Calculated properties

PBE+D3(BJ) predicts that HfZrCl8 in No. 3 (+1.5% biaxial strain parallel to (001)) has a volume per atom of 28.1 Å³/atom.

LDA gives zinc-blende GaSb in F-43m a volume per atom of 27.8 Å³/atom.

BKS (force field) predicts that low quartz (SiO2) (-1.2% [0001] uniaxial strain) has a strain energy of 0.603 meV atom⁻¹ and an axial stress under uniaxial loading (tensile positive) of -1.260 GPa.

PBEsol gives Ru3Ni in No. 47 ((001) in-plane biaxial strain of +2%, no out-of-plane cell relaxation) an average nearest-neighbor distance ⟨dNN⟩ of 2.555 Å, a minimum first-shell distance around Ni of 2.592 Å and a longest center-to-vertex distance in the Ni coordination polyhedron of 2.694 Å.

HSE06 gives GeSiO4 in No. 65 a calculated smallest direct gap of 4.366 eV.

revPBE predicts that Ti2VMn2Zn3 in Amm2 (+3% biaxial strain in the (001) plane) (remark: doubtful) has a net magnetic moment μ of 0.46 μ_B/atom.

PBEsol gives W3MoO12 in No. 25 ([001] axis strained by +3%, remaining dimensions unchanged) (remark: doubtful) an electron effective mass m* of 0.23 m_0.

PBE predicts that TaMoSe4 in No. 164 (+0.75% biaxial strain parallel to (0001)) has a calculated energy gap of 0.00 eV.

As measured, MnPt3 (Pm-3m) has a volume of 14.83 Å³/atom (diffraction). r2SCAN gives L12 MnPt3 a volume per atom of 15.0 Å³/atom.

PBE predicts that Pb6SeTe5 in No. 10 (+1.5% [100]/[001] shear strain) (remark: doubtful) has an electron effective mass m* of 0.13 m_0.

LDA predicts that Mg2AuAg in No. 225 (+1.5% biaxial strain parallel to (111)) has a density of electronic states g(E) within roughly 0.2 eV on either side of the Fermi level of 0.264 states/eV per atom, an average Fermi velocity of 12.78 10⁵ m/s and a mean in-plane stress (negative in compression) of 2.660 GPa.

PET-OMat-S (machine-learned potential) gives RuCo2Ni in No. 187 a volume per atom of 11.8 Å³/atom.

PBE predicts that rock-salt TiN in Fm-3m has a density of electronic states g(E) within roughly 0.2 eV on either side of the Fermi level of 0.426 states/eV per atom and an average Fermi velocity of 7.032 10⁵ m/s.

LDA gives Ta2Nb4C3 in No. 12 (C2/m atomic arrangement with 44% mixed pairs) a formation energy of -0.57 eV/atom.

PBE gives NbMoCo4 in No. 216 (-2.4% biaxial strain parallel to (001)) a density of electronic states g(E) within roughly 0.2 eV on either side of the Fermi level of 1.713 states/eV per atom.

WC predicts that Sr2ScTaO6 in No. 123 has an electron effective mass m* of 0.42 m_0.

PBE gives C15 CaAl2 in No. 227 (remark: without LO-TO splitting) a highest phonon wavenumber at q = 0 (without LO–TO splitting) of 332 cm⁻¹.

Experimentally, AlP (zincblende, F-43m) has a smallest direct gap of 3.63 eV (4 K, optical). LDA gives wurtzite AlP in No. 186 a calculated smallest direct gap of 2.203 eV.

PBE+D3(BJ) predicts that LuOBiS2 in No. 129 has a volume per atom of 20.7 Å³/atom.

PBE gives Ti2SiGe in Pmmm (+3% biaxial strain in the (001) plane) a longest center-to-vertex distance in the Ti coordination polyhedron of 2.883 Å and a strain along the (001) plane normal of -4.515 %.

PBE+U gives EuNiSb in No. 62 a volume per atom of 22.4 Å³/atom.

Measurements on ZrZn2 (Fd-3m) at ambient pressure find a volume of 16.86 Å³/atom (diffraction). PET-MAD-S 1.6 (machine-learned potential) gives C15 ZrZn2 in No. 227 (at 4 GPa) a volume per atom of 15.8 Å³/atom.

MS2 predicts that Cu3TaSe2S2 in No. 35 (+1% biaxial strain parallel to (001)) has a calculated smallest direct gap of 2.194 eV.

In the lab, GaN (F-43m) shows a highest zone-centre phonon of 552 cm⁻¹. PET-OMat-S (machine-learned potential) gives zinc-blende GaN in No. 216 (remark: without LO-TO splitting) a highest phonon wavenumber at q = 0 (without LO–TO splitting) of 513 cm⁻¹.